crystal & symmetry & functional & r2SCAN volume at 300 K including vibrational effects [Å³/atom] & measured \\
\hline
half-Heusler lithium zinc antimonide & - & r²SCAN, at 300 K with vibrations & 21.68 & - \\
K₂Sr₂ThO₅ (potassium strontium thorium oxide) & #12 & r²SCAN, at 300 K with vibrations & 17.96 & - \\
Co₂FeSi (cobalt iron silicide) & #225 & r²SCAN, at 300 K with vibrations & 11.08 & - \\
ZnV2O6 & Pbcn & r²SCAN, at 300 K with vibrations & 10.15 & ZnV2O6 (C2): volume = 11.07 Å³/atom (diffraction) \\
anti-Ruddlesden–Popper Ca₄As₂O & - & r²SCAN, at 300 K with vibrations & 22.98 & - \\
trinickel boride & #62 & r²SCAN, at 300 K with vibrations & 9.26 & volume = 9.48 Å³/atom (293 K, diffraction) \\
Sr₂CuO₂Cl & #166 & r²SCAN, at 300 K with vibrations & 21.53 & Sr2CuO2Cl (P3121): volume = 21.34 Å³/atom (diffraction) \\
PrNi₂Pt₃ intermetallic & #191 & r²SCAN, at 300 K with vibrations & 16.80 & - \\
DyPdGa₂ intermetallic & #63 & r²SCAN, at 300 K with vibrations & 18.42 & - \\
defect chalcopyrite CdAl2S4 & I-4 & r²SCAN, at 300 K with vibrations & 22.93 & volume = 22.82 Å³/atom (diffraction) \\
aluminum tetraoxycarbide & #36 & r²SCAN, at 300 K with vibrations & 12.47 & volume = 12.46 Å³/atom (diffraction) \\
strontium hydride fluoride & #189 & r²SCAN, at 300 K with vibrations & 14.60 & - \\
Na₃InP₂ (sodium indium phosphide) & #14 & r²SCAN, at 300 K with vibrations & 22.45 & volume = 22.15 Å³/atom (diffraction) \\
Sc2Cr3O12 & Ia-3d & r²SCAN, at 300 K with vibrations & 14.97 & - \\
AuCu3-type YTl₃ & #221 & r²SCAN, at 300 K with vibrations & 27.01 & volume = 25.71 Å³/atom (diffraction) \\
MgPd₆SnB (magnesium palladium tin boride) & #216 & r²SCAN, at 300 K with vibrations & 15.10 & - \\